DFT results

- RuNiPt<sub>4</sub> (Amm2, no. 38): r²SCAN calculated E<sub>g</sub> 0.0 eV
- Mn<sub>2</sub>FePb<sub>3</sub> (Cmmm, no. 65): HSE06 calculated E<sub>g</sub> 0.0 eV
- B2 RhIn: LDA calculated E<sub>g</sub> 0.0 eV
- Co<sub>2</sub>AsTe<sub>2</sub>, 2D sheet: LDA calculated E<sub>g</sub> 0.0 eV
- 4H-SnS<sub>2</sub> (P6<sub>3</sub>mc, no. 186): revM11 calculated E<sub>g</sub> 6.7 eV [lab value: band gap = 2.22 eV (4-layer polytype, optical absorption)]
- PbSe<sub>2</sub> (I4/mcm, no. 140): rev-vdW-DF2 calculated E<sub>g</sub> 0.0 eV
- Ta<sub>4</sub>ReWMnCr (Pm, no. 6), 2 + 2 superlattice: r²SCAN calculated E<sub>g</sub> 0.0 eV
- CsLaS<sub>2</sub> (R-3m, no. 166): HSE06 calculated E<sub>g</sub> 3.3 eV